We ran r2SCAN on cubic TiNi$_4$Au in F$\bar{4}$3m, no. 216 (at 5 GPa) and found that its mean atomic volume is 12.0 Å³ per atom.
We ran PET-MAD-S 1.6 (machine-learned potential) on monoclinic In$_5$GaP$_6$ in C2/m, no. 12 and found that its mean atomic volume is 20.7 Å³ per atom.
We ran PBEsol on monoclinic Mg$_2$Co$_2$Ga$_3$ in C2/m, no. 12 (-2% (001) biaxial strain) and found that its mean atomic volume is 14.9 Å³ per atom.
When Ne in Fm-3m (at 4.5 GPa) is calculated with rVV10 (remark: doubtful: two programs disagree under rVV10), the mean atomic volume is 12.8 Å³ per atom.
When monoclinic stannic oxide in C2/m, no. 12 is calculated with MACE-MPA-0 (machine-learned potential), the mean atomic volume is 13.3 Å³ per atom. Experiment gives SnO2 (P42/mnm) a volume of 11.91 Å³/atom (diffraction).
We ran SevenNet-0 (machine-learned potential) on Mg2Pb3Se3S2 in Imm2 (+1.5% uniaxial strain along [100]) and found that its mean atomic volume is 25.5 Å³ per atom.
We ran HSE06 on orthorhombic IrCoRhAl$_4$ in Amm2, no. 38 (+2% (001) biaxial strain) and found that its mean atomic volume is 14.4 Å³ per atom.
We ran r2SCAN on monoclinic Ba$_2$LaNbO$_6$ in C2/m, no. 12 (ε_[010] = -1.5%, uniaxial) and found that its mean atomic volume is 16.1 Å³ per atom. In experiments on unstrained Ba2LaNbO6 (C2/m), the volume is 15.61 Å³/atom (300 K, diffraction).
We ran r2SCAN on LiO3 in Imm2 and found that its mean atomic volume is 9.2 Å³ per atom. In experiments on it, the volume is 9.78 Å³/atom (diffraction).
We ran r²SCAN+D3(BJ) on cubic BaSrTiRuO$_6$ in F$\bar{4}$3m, no. 216 (ε_[111] = +1.5%, uniaxial) and found that its mean atomic volume is 12.4 Å³ per atom.
We ran r²SCAN+D3(BJ) on trigonal WSSe in P3m1, no. 156 (P3m1 site ordering, fraction of unlike pairs = 20%) and found that its mean atomic volume is 19.2 Å³ per atom.
We ran PBEsol on orthorhombic Ti$_3$Pd$_2$PtGe$_2$Si in Amm2, no. 38 (ε_[001] = +2%, uniaxial) and found that its mean atomic volume is 15.1 Å³ per atom.
We ran r2SCAN on trigonal Ti$_3$CoPt$_2$Si$_3$ in P3m1, no. 156 and found that its mean atomic volume is 16.3 Å³ per atom.
When tetragonal Co$_4$Ga$_3$Sn in P4/mmm, no. 123 is calculated with r2SCAN, the mean atomic volume is 12.3 Å³ per atom.
When monoclinic Sc$_2$GeSe in C2/c, no. 15 is calculated with r2SCAN, the mean atomic volume is 20.9 Å³ per atom.
When Zn2AlNS2 in Cmc21 is calculated with PBEsol, the mean atomic volume is 16.0 Å³ per atom.
We ran r2SCAN on orthorhombic Nb$_6$AgHg$_3$ in Amm2, no. 38 and found that its mean atomic volume is 18.8 Å³ per atom.
We ran SevenNet-l3i5+D3(BJ) (machine-learned potential) on C2H8CdI2N4Te2 in P21/c and found that its mean atomic volume is 16.9 Å³ per atom.
When trigonal Ni$_2$CuIn$_2$ in P3m1, no. 156 is calculated with r²SCAN-L, the mean atomic volume is 16.2 Å³ per atom.
When FeCo4Ni8 in C2/m (at 2 GPa) is calculated with SevenNet-l3i5 (machine-learned potential), the mean atomic volume is 10.7 Å³ per atom.
We ran r2SCAN on hexagonal MnFe$_6$Ge$_6$ in P6/mmm, no. 191 (ε_[11$\bar{2}$0] = +1%, uniaxial) and found that its mean atomic volume is 13.6 Å³ per atom.
When CrWB8 in Pmn21 (at 12 GPa) is calculated with PET-OMat-S (machine-learned potential), the mean atomic volume is 7.7 Å³ per atom.
When orthorhombic RhAuCu$_4$ in Pmmm, no. 47 is calculated with PET-OMAD-S (machine-learned potential), the mean atomic volume is 12.7 Å³ per atom.
We ran PBEsol on Au2In2Bi in P3m1 and found that its mean atomic volume is 24.7 Å³ per atom.